DFT results

In$_{5}$PSb$_{4}$ (space group R3m, no. 160) was studied in DFT (PBEsol), where its cell volume per atom equals 32.6 Å3/atom.
GaAl3P2Sb2 (space group Amm2) (-3% uniaxial strain along [001]) was studied in DFT (r2SCAN), where its cell volume per atom equals 24.3 Å3/atom.
Experiment gives As (R-3m) a volume of 21.30 Å³/atom (4 K, diffraction). Within r2SCAN+D3(BJ), gray arsenic is found to have a cell volume per atom of 21.7 Å3/atom.
As measured, Ge3Bi2Te6 (R3m) has a volume of 28.37 Å³/atom (diffraction). Ge$_{3}$Bi$_{2}$Te$_{6}$ (space group R$\bar{3}$m, no. 166) was studied in rev-vdW-DF2, where its cell volume per atom equals 30.5 Å3/atom.
Within DFT (r2SCAN), the titanium niobium carbide Ti$_{2}$Nb$_{2}$C$_{3}$ (space group R$\bar{3}$m, no. 166) is found to have a cell volume per atom of 11.9 Å3/atom.
the gold indium selenide AuInSe$_{2}$ (space group R$\bar{3}$m, no. 166) was studied in vdW-DF2, where its cell volume per atom equals 31.5 Å3/atom.
Mg$_{2}$SnGeO$_{6}$ (space group C2/m, no. 12) was studied in DFT (PBEsol), where its cell volume per atom equals 10.1 Å3/atom.
Within hybrid DFT (HSE06), Rb$_{2}$GeClBr$_{5}$ (space group I4mm, no. 107) ((001) biaxial strain, ε = +0.8%) is found to have a cell volume per atom of 33.5 Å3/atom.
Within DFT (PBEsol), Au2MgSiSeTe3 (space group P1) is found to have a cell volume per atom of 27.9 Å3/atom.
intermetallic SrCaIr$_{3}$Rh (space group R$\bar{3}$m, no. 166) (R$\bar{3}$m chemical order, 25% hetero-pairs) was studied in PET-OMat-S (machine-learned potential), where its cell volume per atom equals 18.8 Å3/atom.
RuIrNi4Al2C (space group P4/mmm) (+1.2% uniaxial strain along [110]) was studied in DFT (PBEsol), where its cell volume per atom equals 11.6 Å3/atom.
Within r2SCAN+rVV10, the palladium gallium fluoride PdGa$_{2}$F$_{8}$ (space group C2/m, no. 12) (P = 4 GPa) is found to have a cell volume per atom of 10.8 Å3/atom.
CoPt2Cu (space group P4/mmm) was studied in DFT (LDA), where its cell volume per atom equals 12.8 Å3/atom.
Within DFT (PBEsol), Sr2IrInO6 (space group C2/m) (-0.75% biaxial strain in the (001) plane) is found to have a cell volume per atom of 13.0 Å3/atom.
intermetallic NbCo$_{4}$Al$_{3}$ (space group I4/mmm, no. 139) ((001) biaxial strain, ε = +2%) was studied in DFT (PBEsol), where its cell volume per atom equals 12.3 Å3/atom.
In experiments on unstrained Pu (P21/m), the volume is 20.04 Å³/atom (diffraction). Within HISS, plutonium (space group Fddd, no. 70) ((010) biaxial strain, ε = +2.4%) (remark: doubtful: it relaxed to a cell whose proportions differ from the given one's by over 8%) is found to have a cell volume per atom of 17.7 Å3/atom.
the uranium silver germanide UAg$_{2}$Ge$_{2}$ (space group I4/mmm, no. 139) was studied in DFT (PBEsol), where its cell volume per atom equals 18.8 Å3/atom.
Within SG4, In$_{2}$Al$_{4}$P$_{3}$Sb$_{3}$ (space group P3m1, no. 156) ((0001) biaxial strain, ε = -3%) is found to have a cell volume per atom of 25.0 Å3/atom.
Sc2InGaO6 (space group R3) (-0.75% uniaxial strain along [11-20]) was studied in MACE-MPA-0 (machine-learned potential), where its cell volume per atom equals 11.8 Å3/atom.
La$_{2}$PdPtAu$_{2}$Al$_{4}$ (space group Amm2, no. 38) was studied in DFT (PBEsol), where its cell volume per atom equals 20.0 Å3/atom.
Within DFT (r2SCAN), intermetallic MoCoPt$_{2}$ (space group Pmm2, no. 25) (FM configuration) (remark: doubtful) is found to have a cell volume per atom of 14.4 Å3/atom.
Within DFT (r2SCAN), the scandium molybdenum oxide Sc$_{6}$MoO$_{12}$ (space group R$\bar{3}$, no. 148) is found to have a cell volume per atom of 11.4 Å3/atom.
Within DFT (r2SCAN), Ru2FeAl (space group Fm-3m) (+0.8% biaxial strain in the (110) plane) (remark: not the ground state) is found to have a cell volume per atom of 13.2 Å3/atom.
CuBi$_{2}$S$_{3}$F (space group P2$_{1}$/m, no. 11) (+1% axial strain in the [010] direction) was studied in PET-OMat-S+D3(BJ) (machine-learned potential), where its cell volume per atom equals 19.6 Å3/atom.